Simulation summary

- WMnFeAl (F-43m), (110) surface, 6.2 Å film: DFT (PBEsol) magnetic moment 0.4 μB per atom
- Ba3CaMg (#63), (001) face, slab thickness = 9.3 Å: r2SCAN+SOC surface energy 0.4 J/m²
- MgZnS2 (#62), (100) face, slab thickness = 9.4 Å: DFT (PBEsol) surface energy 0.4 J/m²
- CdZn5S5Se (#8), V_S (q = 0) center (site 1 of 5), 36-atom simulation cell: optB88-vdW calculated widest gap near the Fermi level 1.542 eV, calculated gap between filled and empty levels 1.542 eV
- MgPt6Pd (Fm-3m), neutral H interstitial, 32-atom cell: r2SCAN+SOC density of states within about 0.4 eV of the Fermi level 0.893 states/eV per atom
- GeSi5C6 (#8): DFT-LDA density of states within about 0.4 eV of the Fermi level 0.082 states/eV per atom
- Co3PdNi2 (P4/mmm), (101) surface, 7.3 Å film: DFT (PBEsol) surface energy 2.5 J/m²
- VPd6Cu5 (#65), (010) face, slab thickness = 11.7 Å: PET-OMat-S (machine-learned potential) surface energy 1.5 J/m²
- hcp Ni (P63/mmc), Pd substituting for Ni, 1 in 36: r2SCAN meta-GGA substitution energy 0.3 eV
- Ag2AuSn (#63): PET-OMat-S (machine-learned potential) elastic Debye temperature 136.2 K
- LaY5Sb6 (#12): optPBE-vdW density of states within about 0.4 eV of the Fermi level 0.160 states/eV per atom
- SmRhO3 (Pnma): MACE-MPA-0 (machine-learned potential) volume 12 Å³ per atom; vs experiment: volume 11.81 Å³/atom (294 K, diffraction)
- Hf2Ti2S5Se3 (#6): TASK calculated widest gap near the Fermi level 0.458 eV, calculated gap between filled and empty levels 0.458 eV
- GaAl3PSb3 (Pm): HSE06 hybrid DFT calculated widest gap near the Fermi level 0.926 eV, calculated gap between filled and empty levels 0.926 eV
- ZrMoSe4 (#8), atomically thin sheet, 2 ML: HSE03 calculated band gap 0.5 eV
- Li3TaO4 (#217), V_O (q = 0) center (next to 3 Li and 3 Ta), 32-atom simulation cell: GW (G0W0 from PBE) calculated gap between filled and empty levels 3.381 eV